Computed values

We ran PET-MAD-S 1.6 (machine-learned potential) on GeSi2O6 [C2] (-2% [100] uniaxial strain) and found that its total energy per atom referenced to zero strain is 1.050 meV per atom and its tension-positive uniaxial stress is -1.294 GPa.
We ran PET-MAD-S 1.6+D3(BJ) (machine-learned potential) on AgLaOSe [I41md] and found that its volume per atom is 20.0 Å³/atom.
When Fe3O4 [F-43m] is calculated with r2SCAN, the near-Fermi-level density of states (DOS, window half-width ≈ 0.4 eV) is 0.424 states/eV per atom, the DOS spin polarization near E_F is -93.89 %, the Hill shear modulus is 61.93 GPa, the Young's modulus (Voigt–Reuss–Hill average) is 168.3 GPa, the largest local spin magnetic moment μ_spin is 3.736 μB and the Poisson's ratio ν_H in the Hill approximation is 0.359. In the lab, Fe3O4 (Fd-3m) shows a shear modulus of 55.5 GPa (ultrasonic interferometry in a multi-anvil press) and an ordered moment of 3.6 μB (single crystal, for Fe, 298 K, B (octahedral) site, possibly 1.2% Ti, room temperature uncertain). In the lab, Fe3O4 (cubic, Fd-3m) shows a Poisson's ratio of 0.263 (polycrystal, 293 K, isotropic average from single-crystal data). In the lab, Fe3O4 (magnetite, Fd-3m) shows a Young's modulus of 219 GPa.
When Al6N5P [P3m1] (+1% equibiaxial strain in (0001)) is calculated with PET-MAD-S 1.6 (machine-learned potential), the total energy per atom referenced to zero strain is 2.285 meV per atom and the avg. in-plane stress (+ = tension) is 3.065 GPa.
We ran PBE on NiPtSi2 [Cc] and found that its enthalpy of formation is -0.58 eV per atom.
When ZnCd3Te2Se2 [Pm] (-0.75% equibiaxial strain in (001)) is calculated with PBE+D4, the effective mass of electrons is 0.06 m₀.
When NiCo3SiGe [Pm] (+3% equibiaxial strain in (010)) is calculated with PBE, the unit cell dimension a is 5.148 angstrom, the lattice parameter b is 3.653 angstrom, the c-axis lattice parameter is 7.397 angstrom, the mass density is 8.026 g/cc, the average nearest-neighbor distance is 2.350 angstrom and the minimum first-shell coordination distance d_min of Si is 2.302 angstrom.
We ran PBE on Ru2ReYSi2 [Cmmm] (-2% [100] uniaxial strain) and found that its longest center-to-vertex distance in the Re coordination polyhedron is 2.713 angstrom and its mean strain normal to the load axis is 0.499 %.